DFT results

1. Sb4N3F3 (space group C2/m), at 3 GPa: PET-MAD-S 1.6 (machine-learned potential) V/N 14.8 Å³/atom
2. cubic K2SnBr6, (001)-plane biaxial strain: +1.5%: DFT (PBE) calculated Eg (direct) 1.119 eV
3. In2GaAlS6 (space group P-6m2): SevenNet-l3i5 (machine-learned potential) lowest q = 0 optical phonon frequency ν_opt (minus sign if imaginary) -96.46 1/cm
4. HfVCN (space group P3m1): LAK (remark: doubtful) density of states N(E) averaged over approximately EF ± 0.2 eV 0.149 states/eV per atom
5. VPtTe4 (space group P-3m1): SCAN density of states N(E) averaged over approximately EF ± 0.2 eV 0.562 states/eV per atom, spin polarisation of the electronic states near the Fermi level 55.78 %, maximum local spin moment 2.073 Bohr magnetons
6. Hf2ZrTiO8 (space group C222), (001) plane strained biaxially by +1.5%, remaining dimensions unchanged: PET-MAD-S 1.6+D3(BJ) (machine-learned potential) (remark: without LO-TO splitting) highest optical phonon frequency at Γ 794 1/cm
7. L12 TaCo3 (space group Pm-3m): DFT (PBE) V/N 12.0 Å³/atom [lab value: volume 12.36 Å³/atom (diffraction)]
8. Zn2Sn2Se3Te3 (space group Cm): r2SCAN+D3(BJ) calculated band gap 0.00 eV
9. AlVO4 (space group I-4m2), (100)-plane biaxial strain: +0.5%: DFT (PBEsol) (remark: doubtful) hole effective mass mh* harmonically averaged over directions 1.932 mₑ
10. Si5P6O25 (space group R-3), (0001)-plane biaxial strain: +2.4%: PET-OMat-S (machine-learned potential) V/N 12.8 Å³/atom
11. Cs3CrO3 (space group P2_13): r2SCAN meta-GGA maximum local spin moment 2.690 Bohr magnetons
12. PbZrO3 (space group P4mm), +2% biaxial strain in the (001) plane: DFT (PBEsol) CBM effective mass 0.34 mₑ
13. Al4P2AsSb (space group P-42m), -3.6% uniaxial strain parallel to [110]: DFT-LDA lowest q = 0 optical phonon frequency ν_opt (minus sign if imaginary) 80.47 1/cm
14. InAlN2 (space group P3m1), (11-20)-plane biaxial strain: +2%: GW (G₀W₀@PBE) calculated Eg (direct) 1.561 eV [lab value: Al0.5In0.5N (alloy, wurtzite, P63mc): optical gap 2.56 eV (film, sputtered on sapphire, degenerate n-type 10^20-10^21 cm-3, Burstein-Moss shifted)]
15. TiSi2O6 (space group C222), (001)-plane biaxial strain: +1%: DFT (PBE) a 5.252 Å, cell parameter along the b axis 9.609 Å, cell parameter along the c axis 5.800 Å, mass per unit volume 2.269 g/cm³, nearest-neighbor distance averaged over all atoms 1.661 Å, d_min(Si–first shell) 1.637 Å
16. ScInGa2O6 (space group R3): DFT (PBEsol) (remark: doubtful) hole effective mass mh* harmonically averaged over directions 1.944 mₑ
17. rutile HfO2 (space group P42/mnm): DFT-LDA calculated band gap 3.87 eV [lab value: HfO2 (monoclinic, P21/c): band gap 5.7 eV]
18. LaAlInN3 (space group P3m1), keeping the YAlInN3 lattice: PBE0@PBE calculated band gap 2.04 eV
19. Li2AuSn (space group F-43m): PET-MAD-S 1.6 (machine-learned potential) incompressibility 62 GPa
20. Ge3Si (space group P-3m1), -0.8% uniaxial strain parallel to [0001]: PET-OMAD-S (machine-learned potential) strain energy per atom 0.540 meV/atom, longitudinal stress in uniaxial tension (+) or compression (−) -1.035 GPa
21. AgF2 (space group P21/c): r2SCAN+rVV10 (remark: doubtful: it includes the strain energy of another functional's geometry) heat of formation -1.32 eV atom⁻¹ [lab value: AgF2 (Pbca): formation enthalpy -360 kJ/mol (298 K)]
22. In2PAs (space group Cm), +1.6% biaxial strain in the (001) plane: HSE06 hybrid DFT (remark: doubtful: the step to a band edge, which was taken from another method's bands, may not hold here) calculated Eg (direct) 0.544 eV
23. Ga3Al2As2Sb3 (space group Imm2): PET-MAD-S 1.6+D3(BJ) (machine-learned potential) elastic-constant Debye temperature TD 290.6 K
24. Hf2RhGa (space group Pmmm): PET-OMat-S (machine-learned potential) lowest q = 0 optical phonon frequency ν_opt (minus sign if imaginary) 75.38 1/cm